DFT results

Y2SiTe (P4/mmm); HSE06; ΔEf -1.2 eV atom⁻¹
Ca2TiGeO6 (Fm-3m); OFR2; ΔEf -2.8 eV atom⁻¹
Sr2CrO2Cl2 (I4/mmm); PBEsol (remark: not the ground state); ΔEf -2.3 eV atom⁻¹
InAl2Te3 (C2/m); rVV10; ΔEf -0.3 eV atom⁻¹
YCo2Ni2Sn (Cmmm); SCAN+rVV10; ΔEf -0.3 eV atom⁻¹
NiAlAs (F-43m); LDA; ΔEf -0.5 eV atom⁻¹
Pd2In3 (P-3m1); MACE-MPA-0 (machine-learned potential); ΔEf -0.5 eV atom⁻¹; vs experiment: formation enthalpy = -285 kJ/mol (300 K, high-temperature direct drop calorimetry)
LiCa2NS (P4/mmm); r²SCAN; ΔEf -1.4 eV atom⁻¹
TlPN2 (Fd-3m); GAM; ΔEf 0.1 eV atom⁻¹
Bi4S3OCl4 (P3m1); HSE06 (remark: doubtful: it includes the strain energy of another functional's geometry); ΔEf -0.7 eV atom⁻¹
Co3PtN (Pm-3m); HSE06; ΔEf -0.1 eV atom⁻¹
Cd2MgS2Te (I-4m2); r²SCAN+rVV10; ΔEf -1.0 eV atom⁻¹